Computed values

In$_3$Se$_4$ (R$\bar{3}$m, #166) / PBEsol / density 6.29 g/cm³ / energy above competing phases -8 meV/atom / states at Fermi level 0.15 per eV per atom
MgAl$_2$GeN$_4$ (I$\bar{4}$2m, #121) / G0W0 with spin-orbit coupling / calculated band gap 5.4 eV
CdAsP (Pna21), (111) surface / r²SCAN (remark: may be polar) / surface energy 0.6 J/m2
V$_6$RhSi (Pm$\bar{3}$, #200) / Meep, on r²SCAN+rVV10 / wire-grid extinction ratio at 365 nm 34.2 dB / wire-grid transmittance at 365 nm 67 %
Li$_2$HfN$_2$ (P$\bar{3}$m1, #164) / TASK / calculated excess of the least direct gap over the band gap in TASK 0.88 eV
orthorhombic lanthanum orthotantalate / r²SCAN's bands fitted to HSE06's (with spin-orbit coupling) / band gap of the bands used, in HSE06 with spin-orbit coupling 4.85 eV
CaMn2SnO6 (R3) / r²SCAN+U / bulk modulus 148 GPa
spinel magnesium chromite / r²SCAN+U / formation energy -2.6 eV/atom; vs measured: formation enthalpy = -426.3 kcal/mol (298 K)
Th$_2$AsTe (R$\bar{3}$m, #166), spin-orbit: if heavy / the Boltzmann equation for a metal (r²SCAN, scaled by Ziman's formula, with PBEsol's spin-orbit correction) / phonon-limited resistivity at 77 K by Ziman's formula in r2SCAN, with any correction for spin-orbit coupling 7.81 μΩ cm
Ti$_2$Sn (P6$_3$/mmc, #194) / r²SCAN+rVV10, from the optical spectrum / plasma energy of the free electrons 1.69 eV
La$_3$ZrPd$_{12}$ (Im$\bar{3}$m, #229) / r²SCAN / net magnetic moment 0.0 μB/atom
popovite (Cu$_5$O$_2$(AsO$_4$)$_2$) / r²SCAN+U, Reuss's bound at 300 K / Reuss bulk modulus at 300 K by r2SCAN+U 67.4 GPa
Li$_8$As$_2$Te (R$\bar{3}$m, #166) / r²SCAN / shear modulus 28 GPa / Young's modulus 65 GPa
tetragonal spinel manganese orthotitanate / r²SCAN / volume 11 Å³/atom; vs measured: volume = 11.64 Å³/atom (diffraction)
(10$\bar{1}$4) PrGeO surface (R$\bar{3}$m, #166) / r²SCAN / work function 3.5 eV
YIrAl (P$\bar{6}$2m, #189) / Meep, on r²SCAN / wire-grid extinction ratio at 193 nm 16.8 dB / wire-grid transmittance at 193 nm 28 %
alpha-iron tetraphosphide / HSE06 / calculated least direct gap 2.14 eV; vs measured: band gap = 0.32 eV (monoclinic, 300 K, thermal gap, twice the resistivity activation energy, resistivity vs temperature)
Li5Sn2 (R-3m) / r²SCAN+rVV10 / density 3.62 g/cm³ / energy above competing phases -1 meV/atom / cohesive energy 2.59 eV/atom / states at Fermi level 0.15 per eV per atom; vs measured: density = 3.5 g/cm³ (rhombohedral, directly measured density)
Zn$_3$CoFe$_8$O$_{16}$ (P$\bar{4}$m2, #115) / Boltzmann equation in r²SCAN+U (remark: without scattering by spins) / ratio of the best direction's lattice thermal conductivity to the worst's at 300 K by the Boltzmann equation in r2SCAN+U 1.00 / lattice thermal conductivity in its worst direction at 300 K by the Boltzmann equation in r2SCAN+U 19.70 W/(m K) / mean lattice thermal conductivity in r2SCAN+U at 300 K 19.7 W/(m K)
BaSbTe$_3$ (P2$_1$2$_1$2$_1$, #19) / HSE06 / volume 37 Å³/atom; vs measured: volume = 35.51 Å³/atom (diffraction)
PrPd2Au4 (I4/mmm) / r²SCAN, from the optical spectrum / plasma energy of the free electrons 4.40 eV
MgAu$_3$ (Pm$\bar{3}$m, #221) / r²SCAN, from the Fermi surface / mean plasma frequency 8.52 eV
ilmenite-type calcium tin oxide / r²SCAN / calculated Kane energy of the transition across the least direct gap 2.52 eV
(10$\bar{1}$0) Cs$_4$Tl$_2$O surface (R$\bar{3}$m, #166) / r²SCAN / surface energy 0.2 J/m2
(211) double perovskite Ba$_2$TmNbO$_6$ surface / r²SCAN / surface energy 1.4 J/m2
(0001) ordered W$_{0.75}$Mo$_{0.25}$S$_2$ surface (P$\bar{6}$m2, #187) / r²SCAN+rVV10 / surface energy 0.2 J/m2
Y$_2$Au$_2$In (P4/mbm, #127) / r²SCAN / density 9.74 g/cm³ / energy above competing phases -9 meV/atom / cohesive energy 4.41 eV/atom / states at Fermi level 0.63 per eV per atom
GaRuO$_4$ (P2$_1$/c, #14) / r²SCAN / volume 10 Å³/atom
Ti3NbIn2C2 (P3m1) / r²SCAN / calculated band gap 0.0 eV
tricobalt boride (Co$_3$B) (Pnma, #62) / Meep, on r²SCAN / wire-grid extinction ratio at 193 nm 19.5 dB / wire-grid transmittance at 193 nm 28 %
TbCuSb$_2$ (P4/nmm, #129) / r²SCAN / density 8.47 g/cm³ / energy above competing phases -5 meV/atom / states at Fermi level 0.30 per eV per atom
ordered Hf$_{0.5}$Ti$_{0.5}$N (P4/mmm, #123) / r²SCAN+rVV10 / density 9.96 g/cm³ / energy above competing phases 48 meV/atom / cohesive energy 7.27 eV/atom / states at Fermi level 0.39 per eV per atom